compound; symmetry; system; functional; magnetic moment [μB/atom]; measured
Pd3Co; P63/mmc; -; DFT-LDA; 0.78; Pd3Co (alloy, Fm-3m): saturation moment per atom 0.85 μB (magnetic induction)
SrNi2O6; P-31m; on the lattice of SrPt2O6; GGA-PBEsol; 0.22; -
NiRu4Nb3; I4/mmm; -; MS1; 0.08; -
PbMn2; P-62m; -; SCAN+rVV10; 2.48; -